ZrSeSI2 (P-1) by r2SCAN+rVV10 → effective mass of electrons 3.90 m_e
Eu(OH)$_2$Cl (P2$_1$/m, monoclinic) by r²SCAN → effective mass of electrons 17.00 m_e
Ba$_3$EuI$_8$ (I4/mmm, tetragonal) by r2SCAN+rVV10 → effective mass of electrons 0.55 m_e
ThPoS (Pnma) by r2SCAN+rVV10 → effective mass of electrons 0.89 m_e
Rb4NaI5 (R-3m) by r2SCAN+rVV10 → effective mass of electrons 0.34 m_e
Cd4MnS5 (R3m) by r2SCAN+rVV10 → effective mass of electrons 0.20 m_e
C$_{10}$H$_{20}$I$_2$Si$_2$ (P$\bar{1}$, triclinic) by r2SCAN+rVV10 → effective mass of electrons 9.90 m_e
calcium titanate (P2$_1$/c, monoclinic) by r²SCAN → effective mass of electrons 4.00 m_e
CuHgH$_2$F$_6$ (P2$_1$/c, monoclinic) by r²SCAN → effective mass of electrons 10.00 m_e
Ba2GeTe2Se2 (P21/m) by r2SCAN+rVV10 → effective mass of electrons 0.61 m_e
In(SH)Se (Cmc2$_1$, orthorhombic) by r2SCAN+rVV10 → effective mass of electrons 0.36 m_e
Sr$_2$NiIrO$_6$ (P1, triclinic) by r2SCAN+U → effective mass of electrons 2.40 m_e
vanadium dioxyfluoride (P1, triclinic) by r²SCAN → effective mass of electrons 3.60 m_e
K$_3$PrAc$_2$Se$_6$ (C2/m, monoclinic) by r2SCAN+rVV10 → effective mass of electrons 0.57 m_e
Na$_3$Ce$_2$NpS$_6$ (C2/m, monoclinic) by r²SCAN → effective mass of electrons 1.00 m_e
C3H7NO2 (P212121) by r2SCAN+rVV10 → effective mass of electrons 4.70 m_e
RbAg2F5 (C2/c) by r²SCAN → effective mass of electrons 1.60 m_e
C$_2$H$_2$O$_4$·2H$_2$O (P2$_1$/c, monoclinic) by r2SCAN+rVV10 → effective mass of electrons 4.00 m_e
K6SBr2Cl2 (C2/m) by r2SCAN+rVV10 → effective mass of electrons 0.58 m_e
Na$_2$ScInS$_4$ (P2/m, monoclinic) by r²SCAN → effective mass of electrons 0.48 m_e
monoclinic MnSb$_2$S$_4$ by r2SCAN+rVV10 → effective mass of electrons 0.49 m_e
α-Ga2O3 (R-3c) by r²SCAN → effective mass of electrons 0.26 m_e; vs lab value: Ga2O3 (alpha (corundum, rhombohedral), R-3c): electron mass 0.316 m_e (film, along c, infrared ellipsometry)
Mg2VWO6 (P1) by r2SCAN+U → effective mass of electrons 3.00 m_e
Y$_2$PoS$_2$ (P$\bar{3}$m1, trigonal) by r2SCAN+rVV10 → effective mass of electrons 0.60 m_e